Simulation summary

1. Be12Ti (I4/mmm, #139), (100) biaxial strain, ε = +2.25%: DFT (PBE) average volume per atom 8.9 Å^3/atom
2. C2InScSn (P-4m2, #115): PET-OMAD-S (machine-learned potential) average volume per atom 20.2 Å^3/atom
3. Au2Th (P6/mmm, #191), pressure: 4.5 GPa: AM05 average volume per atom 21.1 Å^3/atom [observed: Au2Th (P6/mmm) at ambient pressure: volume 22.06 Å³/atom (diffraction)]
4. cubic perovskite O3RuSr: CHGNet 0.3.0 (machine-learned potential) average volume per atom 12.6 Å^3/atom [observed: O3RuSr (Pnma): volume 12.08 Å³/atom (diffraction)]
5. Cl4CsMnRb (I4mm, #107), ferromagnetic order: DFT (PBE) average volume per atom 31.8 Å^3/atom
6. half-Heusler IrMnSb, +2.4% axial strain in the [001] direction: MACE-MPA-0 (machine-learned potential) average volume per atom 19.1 Å^3/atom
7. Ga4N3P (P-43m, #215): DFT (LDA) average volume per atom 13.0 Å^3/atom
8. Ta2MoVC4 (C2/m), +2% biaxial strain in the (001) plane: DFT (r2SCAN) average volume per atom 10.8 Å^3/atom
9. O2Si (C2/c, #15), -1.6% axial strain in the [001] direction: PET-MAD-S 1.6 (machine-learned potential) average volume per atom 14.2 Å^3/atom [observed: unstrained O2Si (C2/c): volume 17.22 Å³/atom (diffraction)]
10. Al3As2InP2 (Pmm2, #25): PET-OMat-S (machine-learned potential) average volume per atom 23.4 Å^3/atom
11. Nb2Si5Ta2W (R-3m, #166): PET-OMat-S (machine-learned potential) average volume per atom 16.9 Å^3/atom
12. tetragonal CuZr2: DFT (PBE) average volume per atom 19.4 Å^3/atom [observed: volume 19.33 Å³/atom (diffraction)]
13. AlB3N4 (P-4m2, #115), (110) biaxial strain, ε = +1.5%: DFT (r2SCAN) average volume per atom 7.1 Å^3/atom
14. GeN4SiSn (Pm, #6), +0.5% axial strain in the [100] direction: PET-OMat-S+D3(BJ) (machine-learned potential) average volume per atom 12.8 Å^3/atom
15. CdCr2Se4 spinel, +1% axial strain in the [111] direction: DFT (PBE) average volume per atom 23.0 Å^3/atom [observed: unstrained CdCr2Se4 (Fd-3m): volume 22.12 Å³/atom (diffraction)]
16. Ge2InGaTe5 (P3m1): rev-vdW-DF2 average volume per atom 28.2 Å^3/atom